Computed values

1. RbFe2Bi2 in I4/mmm, No. 139, AFM, alternating (001) planes: DFT (PBEsol) volume 24.4 A^3/atom
2. Pt4SSe3Te4 in P3m1, +2% uniaxial strain along [0001]: PBE+D3(BJ) volume 21.6 A^3/atom
3. Na3SI in Pm-3m: PET-MAD-S 1.6 (machine-learned potential) volume 29.5 A^3/atom
4. YAl3B2N6 in P3m1, No. 156: r2SCAN meta-GGA volume 10.7 A^3/atom
5. Pb3STe2 in I4/mmm, +1.6% biaxial strain in the (001) plane: DFT (PBE) volume 33.8 A^3/atom
6. HfTa4C5 (tetratantalum hafnium pentacarbide) in Immm, No. 71, uniaxial strain ∥ [001]: -0.5%: r2SCAN meta-GGA volume 11.3 A^3/atom
7. RhP4 in Immm: DFT-LDA volume 14.6 A^3/atom
8. 2H-silicon carbide in P6_3mc, No. 186, initialized in the wurtzite phase: SevenNet-0+D3(BJ) (machine-learned potential) volume 10.3 A^3/atom; vs experiment: volume 10.34 Å³/atom (diffraction)
9. IrO2 in P42/mnm, +2% biaxial strain in the (110) plane: PET-MAD-S 1.6 (machine-learned potential) volume 11.0 A^3/atom; vs experiment: unstrained IrO2 (P42/mnm): volume 10.68 Å³/atom (diffraction)
10. Sc4AlN5 in C2/m, No. 12, (010) biaxial strain, ε = +1%: DFT (PBE) volume 11.1 A^3/atom
11. ZnTa2O6 (zinc tantalate) in C2/m, No. 12, 10 GPa: CHGNet 0.3.0+D3(BJ) (machine-learned potential) volume 11.4 A^3/atom; vs experiment: ZnTa2O6 (Pbcn) at ambient pressure: volume 11.32 Å³/atom (diffraction)
12. Cs2HgF4 in I4/mmm, No. 139, (001) biaxial strain, ε = -3%: WC volume 21.5 A^3/atom
13. IrV3O6 in R3m, No. 160, (0001) biaxial strain, ε = -3%: DFT (PBE) volume 21.2 A^3/atom
14. WGeSiO6 in P2: DFT (PBE) volume 18.8 A^3/atom
15. brownmillerite Sr2In2O5: DFT (PBE) volume 16.4 A^3/atom; vs experiment: volume 15.46 Å³/atom (diffraction)
16. NbMnCoAl in F-43m, No. 216: SevenNet-l3i5 (machine-learned potential) volume 13.3 A^3/atom